Calculations on ZnIn4Sn in P21/c with r2SCAN yield an average volume per atom of 25.5 Å³ per atom.
Calculations on monoclinic C4H8Cl2NpO3 in C2/c with r2SCAN+rVV10 yield an average volume per atom of 11.8 Å³ per atom. In the lab, C4H8Cl2NpO3 (C2/c) shows a volume of 12.58 Å³/atom (100 K, diffraction).
With r2SCAN+U, we obtain for tetragonal MnCrGeO6 in P4_2nm an average volume per atom of 9.3 Å³ per atom.
With r2SCAN, we obtain for tetragonal Ti4AgAl5 in P4/mmm an average volume per atom of 16.1 Å³ per atom.
With r2SCAN, we obtain for orthorhombic PdGa3 in Cmcm an average volume per atom of 16.6 Å³ per atom.
Calculations on tetragonal CaLa2MgO in P4/mmm with r2SCAN+rVV10 yield an average volume per atom of 25.8 Å³ per atom.
With r2SCAN+rVV10, we obtain for orthorhombic SrHgGeSe4 in Ama2 an average volume per atom of 27.8 Å³ per atom. As measured, it has a volume of 27.61 Å³/atom (293 K, diffraction).
With r2SCAN+rVV10, we obtain for monoclinic Na3Bi2UTe6 in C2/m an average volume per atom of 32.6 Å³ per atom.
Calculations on monoclinic BaOs(PO4)2 in C2/m with r2SCAN yield an average volume per atom of 13.8 Å³ per atom.
With r2SCAN, we obtain for Ba2CaAu4Sn3 in P-4m2 an average volume per atom of 27.1 Å³ per atom.
Calculations on monoclinic ZnMnF4 in Cc with r2SCAN+U yield an average volume per atom of 11.6 Å³ per atom.
Calculations on tetragonal ScPd15Zn4 in P4/mmm with r2SCAN yield an average volume per atom of 14.8 Å³ per atom.
Calculations on rhombohedral Rh3PdIn4 in R-3m with r2SCAN yield an average volume per atom of 16.7 Å³ per atom.
Calculations on tetragonal Cu5Au4 in I4/mmm with r2SCAN yield an average volume per atom of 14.3 Å³ per atom.
Calculations on tetragonal ThMgGe2 in I4/mmm with r2SCAN yield an average volume per atom of 22.8 Å³ per atom.
Calculations on tetragonal RbZn4As2P in P4/mmm with r2SCAN yield an average volume per atom of 21.7 Å³ per atom.